Computed values

rocksaline MoMgN$_2$, +1% uniaxial strain along [11-20] by HSE06 hybrid DFT => volume 9.6 A^3/atom [measured: unstrained MoMgN2 (P63/mmc): volume = 9.68 Å³/atom (298 K, diffraction)]
NiRhSi$_3$Ge (#8) by r2SCAN meta-GGA => volume 14.5 A^3/atom
TaNO$_2$F$_6$ (#12), at 1 GPa by optPBE-vdW => volume 13.4 A^3/atom
AgPdSb$_4$ (#123) by TM => volume 24.4 A^3/atom
PtTi$_3$S$_8$ (#166), +4.5% biaxial strain in the (0001) plane by PET-OMat-S+D3(BJ) (machine-learned potential) => volume 19.8 A^3/atom
Sr4RhAg3 (R-3m) by r²SCAN-L => volume 28.3 A^3/atom
MgHfNi4 (F-43m) by DFT (PBEsol) => volume 12.8 A^3/atom
HfFe4Zr (F-43m), +2% uniaxial strain along [001] by DFT-LDA => volume 13.1 A^3/atom
GaNi$_5$P (#123), +0.8% biaxial strain in the (100) plane by r2SCAN meta-GGA => volume 11.3 A^3/atom
MnFeCoNi (I-4m2), at 6 GPa by MEAM (force field) => volume 11.2 A^3/atom
CdSnO2 (Pmm2), at 8 GPa by HSE06+D3 => volume 15.0 A^3/atom
Al$_4$Cu$_5$Ru (#156) by HISS => volume 13.6 A^3/atom
Bi$_3$Mg$_4$K (#166) by r2SCAN meta-GGA => volume 32.1 A^3/atom
Ru$_3$YB$_2$ (#191) by PET-OMat-S (machine-learned potential) => volume 13.2 A^3/atom [measured: volume = 13.13 Å³/atom (diffraction)]
Pd$_2$TiZrSi$_2$ (#160), +1.6% biaxial strain in the (11-20) plane by HSE06 hybrid DFT => volume 17.8 A^3/atom
GaNb$_2$ (#139) by DFT (PBEsol) => volume 16.7 A^3/atom
Zr$_2$HfS$_6$ (#12) by r²SCAN+D3(BJ) => volume 22.5 A^3/atom
Sc$_4$SiGe$_3$ (#2), P-1 order with 25% unlike pairs by r2SCAN meta-GGA => volume 18.9 A^3/atom
VPO$_5$ (#129), started as P4/nmm by PET-OMAD-S (machine-learned potential) => volume 11.9 A^3/atom [measured: VPO5 (Pnma): volume = 11.87 Å³/atom (diffraction)]
Nb$_2$Ti (#63), -2% biaxial strain in the (100) plane by r2SCAN meta-GGA => volume 17.4 A^3/atom
orthorhombic Mo$_2$C, +1.5% biaxial strain in the (100) plane by DFT (PBEsol) => volume 12.4 A^3/atom
Pu2Pt2Sn (P4/mbm) by r2SCAN meta-GGA => volume 22.8 A^3/atom
A15 Mo3Ge (Pm-3n) by MACE-MPA-0 (machine-learned potential) => volume 15.3 A^3/atom
Ga$_4$B$_3$As$_7$ (#160), -2% biaxial strain in the (0001) plane by r2SCAN meta-GGA => volume 18.2 A^3/atom